Calculations on RhCu5 (Cmmm) with r²SCAN yield a volume of 11.9 Å³ per atom.
Calculations on TiRu2Sb (P4/mmm) with GGA-PBEsol yield a volume of 15.2 Å³ per atom.
Calculations on ZrSiC2 (P3m1) (-1.2% isotropic strain within the (0001) plane) with GGA-PBEsol yield a volume of 13.0 Å³ per atom.
Calculations on InTe-II (-1.2% isotropic strain within the (111) plane) with GGA-PBEsol yield a volume of 28.9 Å³ per atom. Measurements on unstrained InTe (Fm-3m) find a volume of 29.22 Å³/atom (diffraction).
With PET-OMat-S (machine-learned potential), we obtain for Ti6IrBi (Pm-3) a volume of 17.1 Å³ per atom.
With EAM (force field), we obtain for AgAl (P4/mmm) a volume of 16.7 Å³ per atom. In the lab, AgAl (R-3m) shows a volume of 17.18 Å³/atom (diffraction).
Calculations on In2Al2N3P (Cm) (+0.5% uniaxial strain along [001]) with PET-OMat-S+D3(BJ) (machine-learned potential) yield a volume of 15.1 Å³ per atom.
With HSE, we obtain for SrZn5 (F-43m) a volume of 19.8 Å³ per atom. When SrZn5 (Pnma) is measured, the volume is 19.59 Å³/atom (diffraction).
Calculations on TiMoGeSi3 (C2) with GGA-PBEsol yield a volume of 13.9 Å³ per atom.
Calculations on trigonal GeSb4Te7 (+1.6% uniaxial strain parallel to [1-100]) with rVV10 yield a volume of 33.3 Å³ per atom.
Calculations on Mg2ZnAs2 (P3m1) with r²SCAN yield a volume of 20.0 Å³ per atom.
With r²SCAN, we obtain for Y2Ni2Te (P-6m2) (+2% isotropic strain within the (0001) plane) a volume of 22.7 Å³ per atom.
With GGA-PBEsol, we obtain for LaZrTaO6 (P42nm) a volume of 13.8 Å³ per atom.
Calculations on NiAg8 (I4/mmm) with HSE yield a volume of 16.9 Å³ per atom.
With r²SCAN, we obtain for B4P3Sb (Amm2) a volume of 13.2 Å³ per atom.
With GGA-PBEsol, we obtain for Fe2Co2Al (R-3m) a volume of 11.2 Å³ per atom.
With vdW-DF3-opt2, we obtain for Sc3GaO (Pm-3m) a volume of 16.1 Å³ per atom.
Calculations on TaPd (P4/mmm) with BEEF-vdW yield a volume of 16.6 Å³ per atom.
Calculations on Sc3Se2S (Immm) (-1% uniaxial strain along [001]) with GGA-PBEsol yield a volume of 18.7 Å³ per atom.
Calculations on InAlGe2 (P4/mmm) with rev-vdW-DF2 yield a volume of 20.8 Å³ per atom.
Calculations on rhombohedral BaTiO3 (R3m) (under an applied pressure of 5 GPa) with rigid-ion Morse (force field) (remark: doubtful) yield a volume of 12.5 Å³ per atom. Experimentally, BaTiO3 (R3m) at ambient pressure has a volume of 12.83 Å³/atom (diffraction).
Calculations on NbPt (Pmma) with DFT-LDA yield a volume of 15.7 Å³ per atom.
With vdW-DF-C09, we obtain for NaMgCuF6 (P312) a volume of 12.4 Å³ per atom.
Calculations on CrCoNi3 (Cm) with HSE12s (remark: doubtful) yield a volume of 13.7 Å³ per atom.